Simulation summary

La₂CrO₆ [C2/c, no. 15], Cl on the O site (site 3 of 3), 1 out of 24; HSE06; computed maximum bandgap in the neighbourhood of the Fermi energy 2.266 eV; computed occupied-unoccupied gap 2.266 eV; total magnetization of the cell 1 Bohr magnetons; largest on-site spin moment 0.832 Bohr magnetons; vs measured: undoped La2CrO6 (C2/c): band gap 2.39 eV (powder, diffuse reflectance absorption edge)
LaScGa₂ [Fm3̄m, no. 225]; HISS; computed band gap 0.00 eV
CrB-type ScSi [Cmcm], Ir substituting for Si, 1 in 14; PBEsol; substitution energy 0.48 eV
K₂VBr₆, (111) thin film, thickness ≈ 12 Å, indices referred to the ordered cell, Rb substituted for the outermost K; r2SCAN (remark: doubtful: the average over energy may be far from the value at the Fermi level itself, and can even change the other way); density of states within about 0.2 eV of the Fermi energy 0.521 states/eV per atom
SrBiO₂Br(010) surface [P2₁/m, no. 11], slab thickness = 8.5 Å; TASK; electron affinity 1.31 eV
Ag2Sn3GeTe6 [P-1]; HISS; density of states within about 0.4 eV of the Fermi energy 0.282 states/eV per atom
KAu₃Sn₃(010) surface [Pmmn, no. 59], slab thickness = 11.5 Å; LDA; density of states within about 0.2 eV of the Fermi energy 0.380 states/eV per atom
NbOBr2 [P-1], sheet, 2 layers; r²SCAN+D3(BJ); energy of cleavage 0.25 J m⁻²